DFT results

## indium antimonide-IV (Cmcm, No. 63)
DFT-HSE06 results
volume: 28 Å³ per atom
measured: InSb (F-43m): volume 33.98 Å³/atom (diffraction)

## ordered Sr0.8Ca0.2O (I4/m, No. 87)
MACE-MPA-0 (machine-learned potential) results
volume: 17 Å³ per atom

## CsLiCdTe2 (I-4m2)
DFT-PBEsol results
volume: 33 Å³ per atom

## Ti2Co3Al2 (R3m)
EAM (force field) results
remark: doubtful: it relaxed to a cell whose proportions differ from the given one's by over 8%
volume: 15 Å³ per atom

## Rb2OsO2F4 (C2/m)
DFT (LDA) results
volume: 15 Å³ per atom

## ordered Ti3Mo0.5W0.5Si4 (Cmmm, No. 65)
MACE-MPA-0 (machine-learned potential) results
volume: 15 Å³ per atom

## RuSe2 (ruthenium diselenide) (C2/m, No. 12)
r2SCAN+D3(BJ) results
volume: 20 Å³ per atom
measured: RuSe2 (Pa-3): volume 17.41 Å³/atom (diffraction)

## TaTi2Hf3N6 (C2/m, No. 12)
DFT-r2SCAN results
volume: 11 Å³ per atom

## ordered Cs0.5K0.5O4Br (R-3m, No. 166)
DFT-HSE06 results
volume: 20 Å³ per atom

## Pb4BaTe5 (Immm, No. 71)
DFT-HSE06 results
volume: 36 Å³ per atom

## Cs2CdTe2 (Ibam)
DFT-HSE06 results
volume: 47 Å³ per atom

## Cu3KRb2As2 (R-3m, No. 166)
MS1 results
volume: 27 Å³ per atom

## Ag3Y3Cd5Mg (Imm2, No. 44)
SevenNet-0 (machine-learned potential) results
volume: 22 Å³ per atom

## BiInRb2I6 (R3, No. 146)
r2SCAN0 results
volume: 49 Å³ per atom

## MgSrO2 (P3_121, No. 152)
LAK results
volume: 16 Å³ per atom

## triclinic copper tungstate
DFT-PBEsol results
remark: not the ground state
volume: 11 Å³ per atom
measured: volume 11.10 Å³/atom (diffraction)

## Hg2Cd3ZnS4Se2 (P1, No. 1)
DFT-HSE06 results
volume: 26 Å³ per atom

## Zr2Hf3CN4 (I4/mmm, No. 139)
PET-OMAD-S (machine-learned potential) results
volume: 12 Å³ per atom

## Sc5S6 (C2/m)
DFT-PBEsol results
volume: 18 Å³ per atom

## ordered In0.25Ga0.75Se (Cm, No. 8)
SevenNet-l3i5+D3(BJ) (machine-learned potential) results
volume: 26 Å³ per atom

## Pt2CrV (P4/mmm, No. 123)
DFT (LDA) results
remark: doubtful
volume: 13 Å³ per atom

## Ba2In5Al2Ga (P-4m2)
DFT-r2SCAN results
volume: 27 Å³ per atom

## PdWNb6 (I4/mmm, No. 139)
DFT-PBEsol results
volume: 17 Å³ per atom

## SnRu (Pm-3m, No. 221)
DFT-PBEsol results
volume: 16 Å³ per atom